Computed values

NbW2AgAl5 in C2 (-1% biaxial strain in the (100) plane) was studied in PBEsol+DMFT, where its theoretical band gap equals 0.00 eV.
Within DFT (r2SCAN), Ni12AlP3 in P4/mmm, tetragonal (+1.6% (100) biaxial strain) is found to have a volume of 10.6 Å³/atom.
CsAgAu2Se2 in C2/m was studied in DFT (LDA) (remark: doubtful), where its mean electron effective mass equals 0.41 m_e.
CsAgO in I4/mmm, tetragonal was studied in DFT (r2SCAN), where its bulk modulus equals 25 GPa.
MoCr2C in Cmcm (+1.5% uniaxial strain along [100]) was studied in DFT (r2SCAN), where its longest distance from Mo to its first shell of neighbours equals 2.974 Å and its mean transverse strain equals -0.496 %.
Within HSE06+D3(BJ), C2Cl16Si6 in P-1, triclinic is found to have a volume of 24.2 Å³/atom.
Within hybrid DFT (HSE06), Cu2HgSnSTe3 in Cm (remark: doubtful) is found to have a theoretical smallest direct gap of 0.417 eV.
Within hybrid DFT (HSE06), SrCrO4 in Pnma, orthorhombic (keeping the BaCrO4 lattice) is found to have a theoretical band gap of 3.97 eV. Measurements on unstrained SrCrO4 (P21/c) find a band gap of 2.44 eV (powder, UV-visible diffuse reflectance).
Cr2Mn4Al3 in P-3m1, trigonal was studied in DFT-PBEsol, where its theoretical band gap equals 0.00 eV.
Within vdW-DF-cx, Sc2HfPd in P4/mmm, tetragonal is found to have a density of states within about 0.2 eV of the Fermi level of 1.139 states/eV per atom, a mean Fermi velocity of 2.938 10⁵ m/s, a shear modulus (Hill average) of 47.79 GPa, a Young's modulus (Hill average) of 123.5 GPa, an elastic constant C11 of 170.1 GPa and an elastic constant C12 of 62.46 GPa.
Ti6CoZn in I4/mmm, tetragonal was studied in DFT-PBEsol (remark: without LO-TO splitting), where its highest zone-center phonon frequency equals 290 cm-1.
Within PET-OMat-S (machine-learned potential), Nb3Ru4Ti in I4/mmm, tetragonal is found to have an elastic constant C44 of 69.37 GPa, a Poisson's ratio (Hill average) of 0.353, a longitudinal speed of sound in a polycrystal of 5.726 km/s, a transverse speed of sound in a polycrystal of 2.727 km/s and an elastic Debye temperature of 364.1 K.
Within WC, Fe5Pt6Pd in Cmmm is found to have a density of states within about 0.4 eV of the Fermi level of 0.864 states/eV per atom, a spin polarisation near the Fermi level of -39.74 % and a largest spin moment on one atom of 3.124 μB.
CaLaPt2Si4 in Amm2, orthorhombic (keeping the CaLaNi2Si4 lattice) was studied in DFT-PBEsol, where its bulk modulus equals 182 GPa.
Ir3CuAl3 in R3m (-3.6% biaxial strain in the (10-10) plane) was studied in MACE-MPA-0 (machine-learned potential), where its volume equals 13.8 Å³/atom.
GaAlPAs in P3m1 (+3% biaxial strain in the (0001) plane) was studied in PET-MAD-S 1.6 (machine-learned potential), where its energy relative to the unstrained cell equals 20.14 meV/atom and its mean in-plane stress, positive in tension equals 4.737 GPa.